At the PBE level, Fe2CoAu intermetallic [#123] (under biaxial strain of -1.5% in the (110) plane) shows a calculated VBM–CBM gap of 0.00 eV.

At the r²SCAN level, pyrite-type MgTe2 [Pa-3] (-1.5% biaxial strain in the (111) plane) shows a calculated VBM–CBM gap of 1.34 eV.

At the LDA level, InGaN2 (indium gallium nitride) [#26] shows a calculated VBM–CBM gap of 0.56 eV. When In0.5Ga0.5N (alloy, wurtzite, P63mc) is measured, the band gap is 1.75 eV (film, 295 K, optical absorption).

According to PBE, Zr2Y [R-3m] has a calculated VBM–CBM gap of 0.00 eV.